{"formula": "NbAg3 intermetallic", "sg": "P4/nmm", "xc": "PET-OMat-S (machine-learned potential)", "remark": "without LO-TO splitting", "highest optical phonon frequency at Γ [cm-1]": 213}
{"formula": "cesium platinum hydride Cs2PtH6", "sg": "Fm-3m", "xc": "DFT-PBEsol", "remark": "without LO-TO splitting", "highest optical phonon frequency at Γ [cm-1]": 2104}
{"formula": "Mg4HfAg", "sg": "P4/mmm", "xc": "PET-MAD-S 1.6 (machine-learned potential)", "remark": "without LO-TO splitting", "highest optical phonon frequency at Γ [cm-1]": 250}
{"formula": "Sc4N2O3", "sg": "C2/m", "xc": "MACE-MPA-0 (machine-learned potential)", "remark": "without LO-TO splitting", "highest optical phonon frequency at Γ [cm-1]": 704}
{"formula": "magnesium mercury zinc sulfide Mg2HgZn2S5", "sg": "R3m", "case": "on the lattice of Mg2HgZn2Se5", "xc": "hybrid DFT (HSE06)", "remark": "without LO-TO splitting", "highest optical phonon frequency at Γ [cm-1]": 330}
{"formula": "gupeiite (Fe3Si)", "xc": "DFT-PBEsol", "remark": "without LO-TO splitting", "highest optical phonon frequency at Γ [cm-1]": 349}
{"formula": "Zn5S4Te", "sg": "P3m1", "xc": "Stillinger-Weber (force field)", "remark": "without LO-TO splitting", "highest optical phonon frequency at Γ [cm-1]": 453}
{"formula": "palladium silver oxide PdAgO2", "sg": "Pmmm", "case": "+2% biaxial strain in the (001) plane, other dimensions held", "xc": "DFT (r2SCAN)", "remark": "without LO-TO splitting", "highest optical phonon frequency at Γ [cm-1]": 526}
{"formula": "lutetium rhodium antimonide Lu2Rh2Sb", "sg": "Immm", "xc": "DFT-PBEsol", "remark": "without LO-TO splitting", "highest optical phonon frequency at Γ [cm-1]": 212}
{"formula": "SrCuIn2Sn intermetallic", "sg": "I4mm", "xc": "SevenNet-0 (machine-learned potential)", "remark": "without LO-TO splitting", "highest optical phonon frequency at Γ [cm-1]": 164}
{"formula": "HgZnGe2Bi4", "sg": "I-4", "xc": "SevenNet-l3i5 (machine-learned potential)", "remark": "without LO-TO splitting", "highest optical phonon frequency at Γ [cm-1]": 154}
{"formula": "Ba2CdSeO6", "sg": "Fm-3m", "xc": "PET-OMAD-S (machine-learned potential)", "remark": "without LO-TO splitting", "highest optical phonon frequency at Γ [cm-1]": 675}
{"formula": "LiHg2BSe4", "sg": "I-4", "xc": "DFT-PBEsol", "remark": "without LO-TO splitting", "highest optical phonon frequency at Γ [cm-1]": 572}
{"formula": "lithium scandium arsenide Li3ScAs2", "sg": "P-3m1", "xc": "PET-OMat-S (machine-learned potential)", "remark": "without LO-TO splitting", "highest optical phonon frequency at Γ [cm-1]": 464}
{"formula": "Pd4Ga", "sg": "Cmmm", "case": "on the lattice of Pd4Si", "xc": "DFT-PBEsol", "remark": "without LO-TO splitting", "highest optical phonon frequency at Γ [cm-1]": 276}
{"formula": "beryllium mercury zinc sulfide BeHgZnS3", "sg": "Imm2", "xc": "hybrid DFT (HSE06)", "remark": "without LO-TO splitting", "highest optical phonon frequency at Γ [cm-1]": 546}
{"formula": "manganese boride Mn2B", "sg": "I4/mcm", "case": "+2% biaxial strain in the (100) plane, other dimensions held", "xc": "DFT-PBEsol", "remark": "without LO-TO splitting", "highest optical phonon frequency at Γ [cm-1]": 601}
{"formula": "scheelite-type BiAsO4", "case": "-1.5% biaxial strain in the (110) plane", "xc": "DFT (r2SCAN)", "remark": "without LO-TO splitting", "highest optical phonon frequency at Γ [cm-1]": 818}
{"formula": "Sc6Pd4AlIn intermetallic", "sg": "I4/mmm", "xc": "DFT (r2SCAN)", "remark": "without LO-TO splitting", "highest optical phonon frequency at Γ [cm-1]": 271}
{"formula": "V2Ni3", "sg": "I4/mmm", "case": "on the lattice of V2Pd3", "xc": "PET-OMat-S (machine-learned potential)", "remark": "without LO-TO splitting", "highest optical phonon frequency at Γ [cm-1]": 181}
{"formula": "BC8 Si", "case": "at 8 GPa", "experiment": "Si (diamond cubic, Fd-3m) at ambient pressure: highest zone-centre phonon = 520 cm⁻¹ (single crystal, micro-Raman)", "xc": "DFT-PBEsol", "remark": "without LO-TO splitting", "highest optical phonon frequency at Γ [cm-1]": 526}
{"formula": "rubidium magnesium thorium selenide Rb2MgThSe4", "sg": "P2/m", "xc": "DFT-PBEsol", "remark": "without LO-TO splitting", "highest optical phonon frequency at Γ [cm-1]": 220}
{"formula": "Zn3Te2Cl2", "sg": "I2_13", "xc": "PBEsol+D3", "remark": "without LO-TO splitting", "highest optical phonon frequency at Γ [cm-1]": 258}
{"formula": "YSO", "sg": "Cmce", "xc": "DFT-PBEsol", "remark": "without LO-TO splitting", "highest optical phonon frequency at Γ [cm-1]": 569}
{"formula": "MgCd3Hg2S6", "sg": "P3m1", "case": "+1.6% uniaxial strain along [11-20]", "xc": "B3LYP", "remark": "without LO-TO splitting", "highest optical phonon frequency at Γ [cm-1]": 355}
{"formula": "post-perovskite MgGeO3", "case": "+2.25% uniaxial strain along [010], other dimensions held", "experiment": "unstrained MgGeO3 (R-3): highest zone-centre phonon = 722 cm⁻¹ (powder, Raman and infrared spectroscopy)", "xc": "DFT (r2SCAN)", "remark": "without LO-TO splitting", "highest optical phonon frequency at Γ [cm-1]": 742}
{"formula": "titanium vanadium molybdenum oxide TiVMo2O6", "sg": "R3", "xc": "PET-OMat-S (machine-learned potential)", "remark": "without LO-TO splitting", "highest optical phonon frequency at Γ [cm-1]": 616}
{"formula": "Ti4NiAl", "sg": "I422", "xc": "MACE-MPA-0 (machine-learned potential)", "remark": "without LO-TO splitting", "highest optical phonon frequency at Γ [cm-1]": 379}
{"formula": "SrMgO2", "sg": "P3121", "xc": "r2SCAN+D4", "remark": "without LO-TO splitting", "highest optical phonon frequency at Γ [cm-1]": 665}
{"formula": "In4PAs2Sb", "sg": "P-42m", "xc": "DFT-PBEsol", "remark": "without LO-TO splitting", "highest optical phonon frequency at Γ [cm-1]": 285}
{"formula": "magnesium zirconium nitride MgZr3N", "sg": "Pmmm", "case": "at 4 GPa", "xc": "DFT (r2SCAN)", "remark": "without LO-TO splitting", "highest optical phonon frequency at Γ [cm-1]": 584}
{"formula": "LaGeN2F", "sg": "Cmcm", "case": "-0.8% uniaxial strain along [100]", "xc": "DFT-PBEsol", "remark": "without LO-TO splitting", "highest optical phonon frequency at Γ [cm-1]": 955}